DFT results

BiSbS3, two-dimensional crystal, on the lattice of BiSbSe3; LDA; ionization potential (IP) 6.36 eV
chromium(III) bromide in R-3; HSE06; net magnetization 0.75 μB/atom; vs expt.: saturation moment per atom = 0.75 μB (extrapolated to 0 K)
Zr2S3Se, two-dimensional crystal, +1.6% biaxial strain in its plane; PBEsol; strain energy 6.176 meV per atom; mean in-plane stress (σxx + σyy)/2 (negative in compression) 1.709 N/m
Li2MgSiS4 in Pmn21; PBE; GH 18.18 GPa; modulus of elasticity (Hill average) 47.55 GPa; ν_VRH 0.308; longitudinal wave velocity of the polycrystalline aggregate 5.769 km s⁻¹; vt (polycrystal) 3.038 km s⁻¹
cubic BiRb3, +1.5% uniaxial strain along [111]; LDA; cell volume per atom 41.5 Å³/atom
half-Heusler BiNiMg, at 3 GPa; CHGNet 0.3.0 (machine-learned potential); lowest optical-branch frequency at the BZ center (negative for an imaginary mode) 95.34 cm-1
Fe5Ni in C2/m; PET-OMat-S (machine-learned potential); cell volume per atom 11.6 Å³/atom
tetragonal perovskite lead titanium oxide; HSE06; calculated Eg 3.22 eV
tungsten disulphide in P63/mmc, +1% biaxial strain in the (0001) plane; GW (G0W0@LDA); calculated Eg 1.33 eV; vs expt.: unstrained WS2 (2H, P63/mmc): band gap = 1.35 eV (single crystal, 300 K, indirect, optical absorption)
Pt4SiGe3 in Pm, -3.6% biaxial strain in the (001) plane; PBEsol; N(E) within ~0.2 eV of EF 0.477 states/eV per atom
hexagonal close-packed zirconium; PBE; lowest optical-branch frequency at the BZ center (negative for an imaginary mode) 75.43 cm-1
TiTaSi4 in F222, -0.8% uniaxial strain along [100]; MACE-MPA-0 (machine-learned potential); strain energy 0.880 meV per atom; σ_uniaxial (tensile > 0) -2.458 GPa
PdCo2Ni intermetallic in P21/m; EAM (force field); cell volume per atom 12.2 Å³/atom
nickel(II) orthosilicate in Fd-3m, no spin; rSCAN (remark: doubtful: it includes the strain energy of another functional's geometry); relative energy E_rel (FM-initialized state taken as zero) 1574 meV per Ni atom
Zn3CdS3Se in P3m1; vdW-DF; average electron effective mass 0.13 mₑ
C15 Pd2Sr; PBEsol; N(E) within ~0.2 eV of EF 0.482 states/eV per atom
Sn2GeSiO8 in Cmmm, +1.5% biaxial strain in the (001) plane; MACE-MPA-0 (machine-learned potential); strain energy 4.747 meV per atom; mean in-plane stress (negative in compression) 4.622 GPa
TaAsCl in R3m; PBE+D3(BJ); N(E) within ~0.2 eV of EF 0.456 states/eV per atom
TbNi4Si (terbium nickel silicide) in Cmmm, +0.5% biaxial strain in the (001) plane; PBE; cell length a 5.101 Å; cell length b 8.216 Å; lattice parameter c 3.944 Å; theoretical density 8.474 g/cm^3; mean nearest-neighbour distance 2.455 Å; shortest center-to-vertex distance in the Si coordination polyhedron 2.360 Å; vs expt.: TbNi4Si (Cmmm): a = 5.058, b = 8.213, c = 3.948 Å (298 K, powder X-ray diffraction, on the paper's own axes)
ScGaN2 in P-4m2; PBE0; calculated lowest direct bandgap 4.561 eV
indium orthoniobate in P-4m2, at 2 GPa; PBEsol; hole effective mass (harmonic mean over directions) 1.514 mₑ
MoSSe in P63mc, +2.4% biaxial strain in the (0001) plane; LDA (VWN); calculated lowest direct bandgap 1.357 eV
CoNiAl2 intermetallic in P4/mmm, +3% biaxial strain in the (001) plane, other dimensions held; EAM (force field); strain energy 22.60 meV per atom; mean in-plane stress (negative in compression) 9.976 GPa
NaCd4As3 (sodium cadmium arsenide) in R-3m; PET-OMAD-S (machine-learned potential); formation energy -0.17 eV per atom
TiTaS4 (titanium tantalum sulfide) in P-3m1; rev-vdW-DF2 (remark: without LO-TO splitting); top zone-centre optical mode 393 cm-1
TiPt3Al8 intermetallic in C222; r2SCAN; N(E) within ~0.4 eV of EF 0.436 states/eV per atom
Al4ZrC4 in P-3m1, at 8 GPa; r2SCAN; cell volume per atom 11.3 Å³/atom
Zr3SnS8 (zirconium tin sulfide), two-dimensional crystal; r2SCAN (remark: doubtful: it includes the strain energy of another functional's geometry); formation energy -1.41 eV per atom
WSn3Te8 (tungsten tin telluride) in P-6m2, on the lattice of WMo3Te8; rVV10; mean nearest-neighbour distance 2.986 Å; Sn-site bond length averaged over the 6 nearest neighbours 3.070 Å
Ga5Al3N8 (gallium aluminum nitride) in P3m1, +1% uniaxial strain along [1-100], other dimensions held; PBEsol; hole effective mass (harmonic mean over directions) 0.670 mₑ; strain energy 1.152 meV per atom; σ_uniaxial (tensile > 0) 3.527 GPa
Ag3AuCu2Sn2 intermetallic in Pm, +1.5% biaxial strain in the (010) plane; PBEsol; first-shell Ag bond distance (max.) 3.239 Å; lattice strain Δd/d0 of the (010) planes -1.758 %
ZrSi4GeN8 in I-4; r2SCAN; cell length a 6.753 Å; lattice parameter c 6.598 Å; theoretical density 4.286 g/cm^3; mean nearest-neighbour distance 1.764 Å; shortest center-to-vertex distance in the Ge coordination polyhedron 1.902 Å; first-shell Ge bond distance (max.) 1.902 Å